Simulation summary

We ran DFT-r2SCAN on tetragonal lithium tetrachlorozincate in I-42m, No. 121 and found that its average volume per atom is 23.3 Å³/atom. In the lab, Li2ZnCl4 (Fd-3m) shows a volume of 19.77 Å³/atom (diffraction).
When trigonal Ge2PoO6 in P-31m, No. 162 is calculated with a fit to the RPA's screening (on r²SCAN's bands), the screening parameter is 1.42 Å⁻¹.